Calculated properties

We ran r²SCAN+rVV10 on CaTh₄Co₄ [No. 59] and found that its mean atomic volume is 22.3 Å³/atom.

When sillimanite (Al₂SiO₅) is calculated with r2SCAN, the mean atomic volume is 10.4 Å³/atom. Measurements on it find a volume of 10.35 Å³/atom (diffraction).

We ran r²SCAN+rVV10 on Ba2PdAg [Fm-3m] and found that its mass per unit volume is 6.74 g/cc, its ΔE vs. competing phases is 36 meV per atom, its atomization energy per atom is 3.38 eV atom⁻¹ and its density of states at the Fermi level is 0.48 per eV per atom.

When BN: monolayer hexagonal BN with 2 B and 2 O added, and 1 N removed, structure 6a1f10 is calculated with PBEsol, the E_rel (start = 0) is -0.34 eV.

When thallium(I) tetrafluoroborate (TlBF₄) [No. 62] is calculated with DD-r²SCANH with spin-orbit coupling, the calculated energy band gap is 8.68 eV.

We ran r²SCAN+rVV10 on NaLuSe₂ [No. 166] and found that its E_f is -1.94 eV atom⁻¹.

We ran r2SCAN on LaFeH₇ [No. 160] and found that its E_f is -0.33 eV atom⁻¹.

We ran r2SCAN on CsRb₄F₅ [No. 87] and found that its E_f is -2.86 eV atom⁻¹.

When a (112̄0) slab of MoB₂P₄ [No. 160] is calculated with r2SCAN, the γ_surf is 2.06 J/m2.

We ran PBE on V₇Pt [No. 139] and found that its net magnetic moment μ is 0.00 Bohr magnetons per atom.

When Ru: the Ru(0001) surface with 1 F and 2 H added, structure 96262a is calculated with PBEsol, the E_rel (start = 0) is -3.73 eV.

We ran r2SCAN on Sc2CO [I41/amd] and found that its E_f is -2.15 eV atom⁻¹.

When CdIr2Se4 [Fd-3m] is calculated with r2SCAN, the net magnetic moment μ is 0.00 Bohr magnetons per atom.

We ran PBE0 on Sc₃GaO₆ [No. 148] and found that its calculated Eg^dir is 7.15 eV and its mass per unit volume is 4.41 g/cc.

We ran PBEsol on the defect complex in GaAs obtained by removing 2 Ga and adding 1 As, 1 Zn and 1 H (q = −2, configuration 554200) and found that its E_rel (start = 0) is -3.21 eV.

When an interstitial hydrogen atom in ScWB₄ [No. 71] is calculated with r2SCAN, the binding energy for single-H insertion is -1.84 eV, the volume change on inserting one H atom is 2.6 Å3 and the change in total magnetization of the cell upon insertion of one H atom is 0.00 μ_B.